| formula | space group | case | method | remark | theoretical band gap [eV] | experiment |
|---|---|---|---|---|---|---|
| Hf₃VN₄ | Pm3̄m, No. 221 | - | DFT-HSE06 | not the ground state | 0.00 | - |
| rock-salt NaF | - | under 4.5 GPa pressure | r²SCAN+rVV10 | - | 7.81 | NaF (Fm-3m) at ambient pressure: band gap = 11.5 eV |
| 2H-MoSSe | P63mc | +2% biaxial strain in the (0001) plane | GW (G₀W₀@PBEsol) | - | 1.04 | MoSSe (P3m1): band gap = 1.96 eV (film, 1 layer, 13 K, scanning tunnelling spectroscopy) |
| spinel MgRh₂O₄ | - | - | GLLB-SC | - | 2.57 | - |
| CaSiF₆ | Fm3̄m, No. 225 | - | vdW-DF-C09 | - | 7.35 | - |
| CaSnN₂ | R3̄m, No. 166 | - | DFT-PBEsol | - | 0.20 | - |
| Al₂AsP | P4̄m2, No. 115 | 1/1 superlattice | revTPSS | - | 1.25 | - |
| zinc-blende AlP | - | under 0.5 GPa pressure | DFT (LDA) | - | 1.41 | AlP (adamantine, F-43m) at ambient pressure: band gap = 2.41 eV (300 K) |
| T2-MgAl2C2 | P-3m1 | - | HSE06@PBE | - | 2.47 | - |
| Sr₂MoWO₈ | I4̄, No. 82 | - | HSE06@PBE | - | 5.75 | - |
| antifluorite Na₂S | Fm3̄m, No. 225 | (001) biaxial strain, ε_∥ = +2%, ε_⊥ = 0 | GW (G₀W₀@PBEsol) | - | 4.04 | - |
| cristobalite-type BPO₄ | - | - | DFT-PBE | - | 7.64 | - |